crystal & space group & case & functional & remark & volume per atom [Å³ per atom] & lab value \\
\hline
SnTiBa$_2$O$_6$ & No. 123 & +2% biaxial strain in the (001) plane & r2SCAN & - & 13.8 & - \\
SnCo$_3$Nb$_3$GeSi$_2$ & No. 6 & - & PET-OMat-S (machine-learned potential) & - & 15.8 & - \\
CoBe$_{12}$ & No. 139 & - & PET-OMat-S (machine-learned potential) & - & 8.0 & - \\
CuNiSe2 & P3m1 & - & PET-OMat-S (machine-learned potential) & - & 19.8 & - \\
Fe$_2$BiRuO$_6$ & No. 146 & - & PET-OMat-S (machine-learned potential) & not the ground state & 12.3 & - \\
HfY$_2$SiO$_7$ & No. 8 & - & PBEsol & - & 14.4 & - \\
PbNi$_4$O$_8$ & No. 166 & - & PBE+U & - & 12.9 & - \\
Fe$_4$NiZnO$_8$ & No. 160 & - & rigid-ion Morse (force field) & - & 10.1 & - \\
In$_2$TeS & No. 46 & +1% uniaxial strain along [100] & MACE-MPA-0 (machine-learned potential) & doubtful: it relaxed to a cell whose proportions differ from the given one's by over 8% & 32.3 & - \\
IrRuNa$_4$O$_6$ & No. 5 & at 6 GPa & PBEsol & - & 10.6 & - \\
Al3P2As & P3m1 & -0.75% uniaxial strain along [1-100] & GFN1-xTB (tight binding) & - & 21.4 & - \\
vacancy-ordered double perovskite SnRb$_2$Br$_6$ & No. 225 & -1.5% biaxial strain in the (110) plane & PET-OMat-S+D3(BJ) (machine-learned potential) & - & 33.5 & - \\
ZnMgO$_2$ & No. 115 & +0.5% biaxial strain in the (001) plane & rigid-ion Morse (force field) & - & 11.9 & - \\
L12 TaCo3 & Pm-3m & +0.75% biaxial strain in the (110) plane & PBEsol & - & 11.8 & unstrained TaCo3 (Pm-3m): volume 12.36 Å³/atom (diffraction) \\
KBiO2 & R-3m & - & PBE & - & 17.9 & KBiO2 (C2/c): volume 18.92 Å³/atom (diffraction) \\
TiW$_2$HfSi$_4$ & No. 6 & +1% biaxial strain in the (001) plane & PBEsol & - & 15.0 & - \\
ZrHfSi$_2$O$_8$ & No. 6 & - & MACE-MPA-0 (machine-learned potential) & - & 10.4 & - \\
Mn$_2$ZnTe$_4$ & No. 227 & +1.5% biaxial strain in the (111) plane & PBE & - & 27.6 & - \\
GaInCu$_2$O$_4$ & No. 164 & +1.2% uniaxial strain along [1-100] & MACE-MPA-0 (machine-learned potential) & - & 13.0 & - \\
AuHf$_2$ & No. 139 & -0.75% biaxial strain in the (001) plane & PET-MAD-S 1.6 (machine-learned potential) & - & 20.2 & unstrained AuHf2 (I4/mmm): volume 20.19 Å³/atom (diffraction) \\
AuNaCl$_2$ & No. 38 & at 3 GPa & PBEsol & - & 19.4 & - \\
PbSi3C2Ge2 & Pmm2 & - & PBEsol & - & 17.8 & - \\
Fe$_5$B$_2$Si & No. 140 & +0.75% uniaxial strain along [001] & PBE & - & 9.9 & - \\
TiWN$_2$ & No. 156 & - & PBE & - & 10.0 & - \\
K2Li2AsBr & R3m & at 1 GPa & r2SCAN & - & 31.5 & - \\
stannite Cu2MnSnS4 & I-42m & -0.75% uniaxial strain along [100] & MACE-MPA-0 (machine-learned potential) & - & 20.6 & - \\
TiAg$_2$BaSe$_4$ & No. 23 & -3% biaxial strain in the (010) plane & PBE & - & 27.7 & - \\
PbMgSSe & No. 160 & - & PET-OMAD-S (machine-learned potential) & - & 22.8 & - \\
Ca2MnZnO6 & P4/mmm & - & PET-OMat-S (machine-learned potential) & - & 11.5 & - \\
TaHfGeO$_6$ & No. 44 & at 15 GPa & PBEsol & - & 9.6 & - \\
Sn$_2$Zn$_3$Ag$_3$ & No. 25 & - & PET-OMAD-S (machine-learned potential) & - & 18.2 & - \\
Mn$_4$CaEuP$_4$ & No. 10 & - & PBE & - & 17.0 & - \\